DFT results

compound, space group, system, functional, remark, result, expt.
Ti₂FeIn, -, "thin film exposing the (110) face, ca. 8 Å thick, in the ordered crystal's own setting, outermost In sites occupied by Al", r²SCAN, -, work function 4.44 eV, -
Mg2IrZn2, C2/c, -, GGA-PBEsol, -, density of states within about 0.4 eV of the Fermi level 0.341 states/eV per atom, -
tetragonal Ag₂Fe₂Rh₈AlGa₃, I4/mmm, -, MS1, -, magnetic moment 0.59 μB per atom, -
hexagonal HfNiGe, P6₃mc, "(10-10) facet, 14.0 Å thick", BEEF-vdW, -, work function 5.02 eV, -
trigonal Ca₂TeCl₂, P-3m1, "(11-20) facet, 9.0 Å thick", vdW-DF3-opt2, -, electron affinity 2.54 eV, -
Cr12Ir3Rh, Fm-3, -, SevenNet-l3i5 (machine-learned potential), -, volume 12.5 Å³ per atom, -
orthorhombic Al₃In₃P₂As₃Sb, Pmm2, -, GGA-PBEsol, -, electron effective mass 0.08 electron masses, -
monoclinic Zr₄ZnIn, C2/m, "(110) facet, 3.6 Å thick", HSE, doubtful, density of states within about 0.2 eV of the Fermi level 0.615 states/eV per atom, -
monoclinic Cd₄HgSe₂Te₃, Cm, "Bi_Te (site 2 of 3), 1 out of 9", HSE, -, computed gap between filled and empty levels 0.000 eV, -
hexagonal Pt₂Si₃, P6₃/mmc, "Fe_Si (6-fold site), 4.17% Fe doping", PBEsol+DMFT, -, largest lasting moment of a d shell in the paramagnet 2.730 μB; largest instantaneous moment of a d shell 2.893 μB, -
D024 TiPt3, P63/mmc, "La substituting for Ti (site 2 of 2), 1 in 8", GGA-PBEsol, -, density of states within about 0.4 eV of the Fermi level 0.478 states/eV per atom, -
monoclinic alumina, P2₁/c, -, LDA, -, computed smallest direct gap 4.358 eV, Al2O3 (R-3c): band gap = 9.0 eV
monoclinic NbFeSe₂, P2₁/c, "two-dimensional crystal, 1 ML", r2SCAN+D3(BJ), -, magnetic moment 0.49 μB per atom, -
monoclinic V₄Rh, C2/m, "(010) facet, 6.2 Å thick", HSE, -, density of states within about 0.2 eV of the Fermi level 0.699 states/eV per atom, -
triclinic Be₃Zn₃Si₅GeAs₁₂, P1, -, PET-MAD-S 1.6 (machine-learned potential), -, transverse speed of sound in a polycrystal 3.336 km/s; elastic Debye temperature 402.1 K, -
BaPt2Al2, P4/nmm, "(100) surface, 4.4 Å film", HSE03+SOC, -, computed band gap 0.00 eV, -